Calculated properties

Compound; Space group; System; Functional; Remark; Result; experiment
CdBi2S4; R-3m, rhombohedral; -; PET-MAD-S 1.6+D3(BJ) (machine-learned potential); -; mean atomic volume 24 Å³ per atom; -
Ti2CrAg; P4/mmm; -; DFT-r2SCAN; -; "DOS within ~0.2 eV of EF 0.865 states/eV per atom; mean magnitude of the group velocity on the Fermi surface 3.060 10⁵ m/s"; -
RhCo3; P-6m2, hexagonal; +1% strain applied along the [0001] axis; CHGNet 0.3.0 (machine-learned potential); -; mean atomic volume 12 Å³ per atom; -
Hf3Ta2WN6; P3m1, trigonal; +3% strain applied along the [11-20] axis; DFT-PBEsol; -; "index of refraction at 589 nm 2.856; index of refraction at 193 nm 2.607"; -
C2H6N10O2; P-1, triclinic; under biaxial strain of -1% in the (001) plane; HSE06+D3; -; "lattice constant a 4.665 Å; b lattice parameter 5.963 Å; c lattice constant 6.806 Å; density 1.889 g/cm³; mean nearest-neighbour distance 1.208 Å; d_min(O–first shell) 1.303 Å"; C2H6N10O2 (P-1): a = 4.751, b = 5.91, c = 6.702 Å (single crystal, 298 K, single-crystal X-ray diffraction, on the paper's own axes)
MgHg2Be2Te5; R3m, rhombohedral; P = 2 GPa; DFT-PBEsol; -; harmonic mean of the directional hole effective masses 0.244 m_e; -
BaPdSiGe2; I4mm, tetragonal; under biaxial strain of +1.5% in the (001) plane; WC; -; DOS within ~0.2 eV of EF 0.387 states/eV per atom; -
antiperovskite Sr3SnO; -; -; optB88-vdW; -; K0 50 GPa; -
Ru2Cu3; R-3m, rhombohedral; -; DFT-PBEsol; -; "DOS within ~0.2 eV of EF 0.782 states/eV per atom; Hill shear modulus 91.25 GPa; E_VRH 239.8 GPa; elastic stiffness coefficient c11 386.0 GPa; elastic stiffness coefficient c12 169.1 GPa; elastic stiffness coefficient c13 119.9 GPa"; -
CuFeS2; I-4, tetragonal; +4.5% [001] uniaxial strain, lateral dimensions fixed; DFT-r2SCAN; -; net spin moment 0.0 Bohr magnetons per atom; -
C2HgN2; I-42d, tetragonal; under +4.5% shear between [110] and [001]; optB88-vdW; -; harmonic mean of the directional hole effective masses 2.157 m_e; -
SmScP2; R-3m, rhombohedral; -; WC; -; net spin moment 1.3 Bohr magnetons per atom; -
YFeC2; P4/nmm, tetragonal; -; rVV10; -; K0 168 GPa; -
SnMoS4; -; two-dimensional crystal, biaxially strained in plane by +3.2%; DFT-r2SCAN; -; CBM depth below vacuum 5.9 eV; -
RuPdSi; P4/nmm, tetragonal; -; MS-PBEl; doubtful: it relaxed to a cell whose proportions differ from the given one's by over 8%; DOS within ~0.2 eV of EF 1.025 states/eV per atom; -
ordered TiS0.5Te1.5; Pm, monoclinic; -; DFT-HSE06; -; DOS within ~0.2 eV of EF 0.175 states/eV per atom; -
Sc7Ge2Te2; Imm2, orthorhombic; -; DFT-r2SCAN; -; E_f -0.9 eV per atom; -
LuLiSn2; P4/nmm, tetragonal; using the LuZnSn2 cell parameters; DFT-r2SCAN; -; K0 58 GPa; -
Y2CoPt; P4/mmm, tetragonal; -; LDA (VWN); -; net spin moment 0.1 Bohr magnetons per atom; -
CoNi2Ga; P4/mmm, tetragonal; under biaxial strain of -1% in the (001) plane; TM; -; "DOS within ~0.2 eV of EF 0.801 states/eV per atom; mean magnitude of the group velocity on the Fermi surface 2.241 10⁵ m/s; spin polarization near the Fermi level -73.15 %; maximum atom-resolved spin moment 1.534 μB; total energy per atom referenced to zero strain 1.850 meV/atom; mean in-plane stress (negative in compression) -2.246 GPa"; -
wurtzite BeO; -; -; HSE12s; -; computed band-gap energy 10.0 eV; band gap = 10.63 eV (wurtzite, 77 K, direct)
ZnRhSi2; Pmmn, orthorhombic; -; DFT-PBEsol; -; elastic Debye temperature θD 344.6 K; -
Mo2Co3; R-3m, rhombohedral; using the Fe2Co3 cell parameters; DFT-PBEsol; -; computed band-gap energy 0.0 eV; -
WCo3; P-6m2, hexagonal; -; HSE12s; -; "DOS within ~0.2 eV of EF 0.529 states/eV per atom; spin polarization near the Fermi level -15.35 %; maximum atom-resolved spin moment 2.259 μB"; -